Calculated properties

* TaAl$_{3}$Sr$_{3}$Si$_{2}$O$_{14}$ [P321, #150]: r2SCAN volume 12.8 Å³/atom
* Zr$_{7}$Y [Fm$\bar{3}$m, #225]: r2SCAN volume 24.1 Å³/atom
* Sr2YTaO6 [C2/m]: r2SCAN volume 14.1 Å³/atom [experiment: Sr2YTaO6 (P21/c): volume = 14.04 Å³/atom (293 K, diffraction)]
* Rh2SbO6 [P42/mnm]: r2SCAN volume 10.9 Å³/atom
* Sn$_{3}$Rh$_{4}$Ca$_{2}$Ge [P$\bar{4}$m2, #115]: r2SCAN volume 20.5 Å³/atom
* InNi$_{2}$La$_{2}$ [Cmmm, #65]: r2SCAN volume 23.1 Å³/atom
* AlAuSrBa [R3m, #160]: r²SCAN+rVV10 volume 37.4 Å³/atom
* InZnRh$_{2}$Sr$_{2}$ [Ibam, #72]: r2SCAN volume 23.8 Å³/atom
* Au$_{4}$LaGe [Cmcm, #63]: r2SCAN volume 20.7 Å³/atom
* SrAgO2 [P4/mmm]: r2SCAN volume 14.8 Å³/atom
* MoCeBaN$_{4}$ [P2$_{1}$/m, #11]: r2SCAN volume 18.3 Å³/atom
* Mg$_{23}$Y$_{6}$Si [Fm$\bar{3}$m, #225]: r2SCAN volume 24.4 Å³/atom
* AlMgRbH$_{6}$ [Imma, #74]: r2SCAN volume 12.1 Å³/atom
* Cr6CN3 [R3]: r2SCAN volume 9.7 Å³/atom
* CaAu9Al2 [I41/amd]: r2SCAN volume 18.6 Å³/atom
* La2RhAgZn [P21/m]: r2SCAN volume 24.6 Å³/atom
* Mg(ClO$_{2}$)$_{2}$·6H$_{2}$O [P4$_{2}$/nmc, #137]: r²SCAN+rVV10 volume 10.6 Å³/atom
* C$_{12}$H$_{8}$Br$_{2}$O$_{2}$S [C2/c, #15]: r²SCAN+rVV10 volume 12.2 Å³/atom
* Ga$_{4}$Fe$_{3}$Hf$_{2}$ [Fmmm, #69]: r2SCAN volume 14.9 Å³/atom
* IrNa$_{3}$F$_{6}$ [P2$_{1}$/c, #14]: r2SCAN volume 12.7 Å³/atom
* Sr$_{2}$SiS$_{4}$ [Pnma, #62]: r2SCAN volume 24.4 Å³/atom
* C16H14O2S [P-1]: r²SCAN+rVV10 volume 9.6 Å³/atom
* PdRuNb$_{6}$ [Pm$\bar{3}$, #200]: r2SCAN volume 17.2 Å³/atom
* LaZn3P3 [P63/m]: r2SCAN volume 22.5 Å³/atom